Formula	Space group	Case	Functional	Remark	Result	experimental value
β-Li3PO4	-	-	an optimally tuned hybrid	-	computed band gap Eg 10.28 eV	Li3PO4 (Pnma): optical gap 8.37 eV (single crystal, 78 K, optical absorption edge at K = 100 cm-1)
Li2CoF5	C2/c	-	r2SCAN	-	computed band gap Eg 1.23 eV	-
Mn4Ni9Ge3	Pm-3m	-	r2SCAN+rVV10	-	formation energy -0.24 eV per atom	-
Zr4Ir6Ge7	Im-3m	-	PBE	-	formation energy -0.54 eV per atom	-
Os3Ir2Cu	P-6m2	-	r2SCAN	-	shear modulus of elasticity 167 GPa; Young's modulus 431 GPa	-
TlSbB2O6	Ama2	-	HSE06	-	computed band gap Eg 4.98 eV	-
Nb2O2BrF5	P1	-	r2SCAN+rVV10	-	formation energy -2.96 eV per atom	-
LiFe5S8	R-3m	-	r2SCAN	-	mean atomic volume 17.5 Å3/atom	-
KBiCu2O4	P4/mmm	-	r2SCAN+rVV10	-	calculated density 6.83 g/cm^3; energy of cohesion 3.98 eV per atom	-
MnSn2O6	P-421m	-	r2SCAN+U	-	mean atomic volume 11.1 Å3/atom	-
TiFeB	P-62m	-	PBE	-	calculated density 6.20 g/cm^3; energy above the lowest-energy combination of other phases -18 meV/atom; energy of cohesion 6.18 eV per atom; electronic density of states at the Fermi level N(EF) 0.36 per eV per atom	-
VO	Pmmn	double counting: fixed, kelvin: 600	PBEsol+DMFT at 600 K with a fixed double counting, paramagnetic	-	Eg (DMFT, paramagnetic) 2.2 eV; largest PM-state long-lived site magnetic moment along one axis calculated with DMFT 2.8 μ_B; largest DMFT instantaneous local moment m_inst along the spin quantisation axis 2.94 μ_B	-
CuNiF4	P2_1/c	-	r2SCAN	-	formation energy -1.99 eV per atom	-
ThO2	P4/nmm	-	HSE06	-	computed band gap Eg 3.63 eV	ThO2 (fluorite (cubic), Fm-3m): band gap 5.4 eV (single crystal, spectroscopic ellipsometry)
Ta12Re4PdSe2	I4/mmm	-	r2SCAN	-	mean atomic volume 17.5 Å3/atom	-
MgVICl3	P2/m	-	r2SCAN+U	-	computed band gap Eg 2.22 eV	-
V3Tc2F15	R32	-	r2SCAN+U	-	mean atomic volume 15.3 Å3/atom	-
NiMn(BO3)2	R-3	-	r2SCAN+U	-	computed smallest direct gap 2.25 eV	-
CsAuS2	P4/mbm	-	HSE06	-	computed band gap Eg 2.04 eV	-
KMgAlF6	P4mm	-	r2SCAN	-	net magnetic moment μ 0.00 μB per atom	-
LaCuGa	Pnma	-	LDA	-	formation energy -0.47 eV per atom	-
Na4Ni3TeO8	R-3m	-	r2SCAN	-	mean atomic volume 10.7 Å3/atom	-
Na2O2	Fddd	-	r2SCAN	-	calculated density 2.83 g/cm^3; energy of cohesion 3.04 eV per atom	Na2O2 (P-62m): density 2.61 g/cm³
KCaCl3	R3c	-	DD-RSH-CAM	-	computed excess of the smallest direct bandgap over the fundamental bandgap at the DD-RSH-CAM level 0.00 eV	-
BaCo3O6	R-3	-	r2SCAN+U	-	mean atomic volume 12.8 Å3/atom	-
Rb3YCl6	R-3c	-	HSE06	without LO-TO splitting	highest phonon wavenumber at q = 0 (without LO–TO splitting) 260 cm^-1	-
Zr5Pt3	P63/mcm	-	r2SCAN	-	mean atomic volume 19.9 Å3/atom	-
EuRuIrAs2	I-4m2	-	r2SCAN	-	largest atom-resolved magnetic moment 6.88 μ_B; μ0M 0.85 T; magnitude of the spin polarization at the Fermi level 20 %; energy of the lowest non-ferromagnetic order relative to the ferromagnetic state 5.1 meV per magnetic atom	-
Ba2MnRhO6	P-3m1	-	r2SCAN+U	-	formation energy -2.21 eV per atom	-
Ca2C3	Fdd2	-	r2SCAN	-	mean atomic volume 15.1 Å3/atom	-
Na2NiO2	Immm	-	r2SCAN+rVV10	-	formation energy -1.40 eV per atom	-
ordered In0.5Al0.5SiO3	Cc	-	r2SCAN	-	formation energy -2.74 eV per atom	-